Calculated properties

crystal & space group & case & experimental value & theory & remark & result \\
\hline
SnSbSe3 & R-3 & - & - & optB88-vdW & - & volume 29.0 Å^3/atom \\
tetragonal CrSi$_{2}$ (chromium disilicide) & I4/mmm, no. 139 & - & CrSi2 (P6222): formation enthalpy -0.267 eV/atom (298 K) & GGA-PBEsol & - & E$_{f}$ -0.48 eV per atom \\
tetragonal K$_{2}$SrSnTe$_{4}$ & I-42m, no. 121 & uniaxially strained by +1.5% along [100], zero transverse strain & - & GGA-PBEsol & - & computed minimum vertical band gap 0.861 eV \\
orthorhombic Zr$_{3}$Ge$_{3}$Ta$_{2}$C$_{2}$ & Fmmm, no. 69 & - & - & HSE06 & - & density of states N(E) averaged over approximately E$_{F}$ ± 0.4 eV 0.577 states/eV per atom; maximum zone-centre phonon frequency ω$_{max}$ of the modelled cell 647.9 cm^-1 \\
monoclinic PbSn$_{5}$Se$_{6}$ & C2/m, no. 12 & [001]–[010] shear strain: +3.6% & - & PET-OMat-S (machine-learned potential) & - & lowest zone-center optical phonon frequency (negative if imaginary) -46.78 cm^-1 \\
NiSnO3 & R-3 & -2.25% uniaxial strain along [11-20], other dimensions held & - & r2SCAN+rVV10 & - & maximum spin magnetic moment on a single atom 1.688 Bohr magnetons \\
orthorhombic Ni$_{4}$ZnCuAl$_{2}$ & Cmmm, no. 65 & - & - & GGA-PBEsol & - & compression modulus 180 GPa \\
orthorhombic Sc$_{3}$As$_{2}$S & Immm, no. 71 & -1% (100) biaxial strain & - & r²SCAN & - & lowest zone-center optical phonon frequency (negative if imaginary) 123.0 cm^-1 \\
trigonal Ta$_{3}$Ti$_{3}$CN$_{2}$ & P3m1, no. 156 & - & - & GGA-PBEsol & - & volume 12.8 Å^3/atom \\
monoclinic ScBiO$_{3}$ & Cc, no. 9 & +1.5% (001) biaxial strain & unstrained ScBiO3 (C2): volume 13.73 Å³/atom (diffraction) & PBE0 & - & volume 14.1 Å^3/atom \\
ZnTi5 & P-6m2 & - & - & r2SCAN-L & - & density of states N(E) averaged over approximately E$_{F}$ ± 0.2 eV 0.947 states/eV per atom \\
tetragonal LaTiAs & P4/nmm, no. 129 & - & - & HSEsol & - & compression modulus 80 GPa \\
orthorhombic Zn$_{2}$AsN$_{3}$ & Cmc2$_{1}$, no. 36 & - & - & r²SCAN & - & crystallographic density D$_{x}$ 5.969 g/cm^3; ⟨d$_{NN}$⟩ 1.858 Å; lattice parameter a 9.595 Å; b lattice parameter 5.575 Å; lattice parameter c 5.154 Å; average nearest-neighbor distance around As (CN = 4) 1.810 Å \\
tetragonal Cu$_{2}$VS$_{4}$ & P-42m, no. 111 & - & - & r2SCAN+D3(BJ) & - & lowest zone-center optical phonon frequency (negative if imaginary) 81.72 cm^-1 \\
orthorhombic WMo$_{2}$C$_{3}$ & Amm2, no. 38 & - & - & GGA-PBEsol & - & polycrystalline longitudinal sound velocity 8.176 km/s; isotropic aggregate V$_{S}$ 4.929 km/s; Debye temperature from elastic wave velocities 748.2 K \\
rhombohedral MgZnSeTe & R3m, no. 160 & +1.6% (0001) biaxial strain & - & PBEsol on HSE06 bands + SOC & doubtful & electron mobility averaged over all directions at 300 K 564.5 cm2/V·s; electron mobility at 300 K averaged over directions in the strained plane 581.4 cm2/V·s; μ$_{n}$ (300 K, normal to strain plane) 530.9 cm2/V·s; isotropically averaged hole mobility (T = 300 K) 96.55 cm2/V·s; mean in-plane hole mobility at 300 K (plane of strain) 138.1 cm2/V·s; hole mobility perpendicular to the strained plane at 300 K 13.50 cm2/V·s \\
cubic MgTe (magnesium telluride) & F-43m, no. 216 & - & MgTe (phase not stated): zone-centre TO phonon 235 cm⁻¹ (300 K, Raman spectroscopy) & GGA-PBEsol & without LO-TO splitting & top zone-centre optical mode 239 cm^-1 \\
monoclinic Ga$_{3}$TeSe$_{2}$ & Cm, no. 8 & - & - & r2SCAN+D4 & - & electron band mass 0.31 mₑ \\
RbAuSeSO8 & P1 & - & - & HSE06 & - & E$_{f}$ -1.00 eV per atom \\
monoclinic Y$_{3}$ScHf$_{4}$Ag$_{4}$ & Cm, no. 8 & - & - & AM05 & doubtful: it includes the strain energy of another functional's geometry & E$_{f}$ -0.11 eV per atom \\
tetragonal Sc$_{3}$Pd$_{2}$Cu & P4/mmm, no. 123 & - & - & rev-vdW-DF2 & doubtful: it includes the strain energy of another functional's geometry & E$_{f}$ -0.74 eV per atom \\
tetragonal CaY$_{2}$Au$_{3}$ & P4/mmm, no. 123 & - & - & rSCAN & - & volume 23.3 Å^3/atom \\
tetragonal LiCo$_{2}$GaO$_{4}$ & I-42m, no. 121 & - & - & GGA-PBEsol & - & computed E$_{gap}$ 0.20 eV \\
palladium cobaltate delafossite & - & - & - & vdW-DF-cx & - & density of states N(E) averaged over approximately E$_{F}$ ± 0.2 eV 0.201 states/eV per atom; mean Fermi speed 4.347 10⁵ m/s \\
orthorhombic YZrAg$_{4}$ & Cmmm, no. 65 & - & - & r²SCAN & - & intrinsic resistivity at 300 K 24.0 micro-ohm cm \\
GaSeF & P21/m & - & - & LDA & - & computed minimum vertical band gap 2.477 eV \\
CaZnAsF & P4/nmm & - & - & PET-MAD-S 1.6 (machine-learned potential) & - & elastic stiffness constant C$_{44}$ 26.83 GPa; Poisson's ratio (Voigt–Reuss–Hill average) 0.297; polycrystalline longitudinal sound velocity 4.670 km/s; isotropic aggregate V$_{S}$ 2.510 km/s; Debye temperature from elastic wave velocities 321.9 K \\
tetragonal ZnCdO$_{2}$ & P4/mmm, no. 123 & - & - & r²SCAN & - & volume 11.6 Å^3/atom \\
MgZr2Rh & P4mm & - & - & GGA-PBEsol & - & orientation-averaged ρλ product 19.43 10⁻¹⁶ Ω m²; (ρλ)_ab 17.14 10⁻¹⁶ Ω m²; ρ$_{0λ}$ along c 26.49 10⁻¹⁶ Ω m²; Poisson's ratio (Voigt–Reuss–Hill average) 0.271; polycrystalline longitudinal sound velocity 5.032 km/s; isotropic aggregate V$_{S}$ 2.822 km/s \\
hexagonal SrPdAs & P6$_{3}$/mmc, no. 194 & - & - & GGA-PBEsol & - & volume 23.2 Å^3/atom \\
monoclinic Hg$_{3}$ZnSe$_{3}$Te & Pm, no. 6 & - & - & Stillinger-Weber (force field) & - & volume 28.1 Å^3/atom \\
monoclinic HfTeSe & C2/m, no. 12 & - & - & r2SCAN+D3(BJ) & without LO-TO splitting & top zone-centre optical mode 206 cm^-1 \\